Simulation summary

Formula & Space group & Method & Mean atomic volume [Å³/atom] & expt. \\
\hline
ordered Ga$_{0.5}$In$_{0.5}$N & R3m, rhombohedral & PBE+D3(BJ) & 13.7 & - \\
KF & Fm$\bar{3}$m, cubic & PBEsol+D3 & 18.4 & volume = 19.11 Å³/atom (diffraction) \\
bcc Ta & - & PET-OMAD-S (machine-learned potential) & 17.7 & volume = 18.06 Å³/atom (diffraction) \\
wurtzite Si$_{0.5}$Ge$_{0.5}$ & - & MACE-MPA-0 (machine-learned potential) & 21.9 & - \\